Calculated properties

| Compound | Space group | System | Theory | Remark | Calculated band gap [eV] | experimental value |
|---|---|---|---|---|---|---|
| WSnO4 | Pnna | (001) in-plane biaxial strain of +1.5% | HSE06 | doubtful: two programs disagree under PBEsol | 2.50 | unstrained WSnO4 (α (orthorhombic), Pnna): band gap = 1.7 eV (indirect, approximate) |
| Ag3Pd | I4/mmm | at the lattice parameters of Ag3Cu | HSE06 | - | 0.00 | - |
| Rh2Ga2Ge | P-3m1 | at the lattice parameters of Co2Ga2Ge | HSE06 | - | 0.00 | - |
| KGeAs | P63mc | at the lattice parameters of KGeP | HSE06 | - | 1.38 | - |
| Pt2SiGe3 | P3m1 | - | HSE03 | - | 0.00 | - |
| ordered ZnS0.5Se0.5 | I-42d | - | DD-PBE0 | - | 2.89 | - |
| TaCo2B2 | I4/mmm | (110) in-plane biaxial strain of -1.5% | HSE06 | - | 0.00 | - |
| Ti2MoNi | Cmmm | - | HISS | - | 0.00 | - |
| YFe2GeSi | I4mm | (001) in-plane biaxial strain of +1.5% | HISS | doubtful: the cell isn't fully relaxed | 0.00 | - |
| La6IrO12 | R-3 | - | mBEEF | - | 0.92 | - |
| ZrTe | Fm-3m | - | PBEsol | - | 0.00 | - |
| TiHf3SSe7 | P3m1 | - | HSEsol | - | 0.61 | - |
| LiAlSe2 | I4/mcm | - | GW (G0W0 from HSE06) | - | 3.83 | LiAlSe2 (Pna21): band gap = 3.6 eV (powder, optical band gap) |
| SbSBr | C2/m | - | r2SCAN+D3(BJ) | - | 1.73 | SbSBr (SbSI type, Pnma): band gap = 2.22 eV |
| CsPbBiBr6 | P312 | on the lattice of CsPbBiCl6 | HSE06 | - | 3.81 | - |
| KLa2RuO6 | C2/m | - | TASK | not the ground state | 1.56 | - |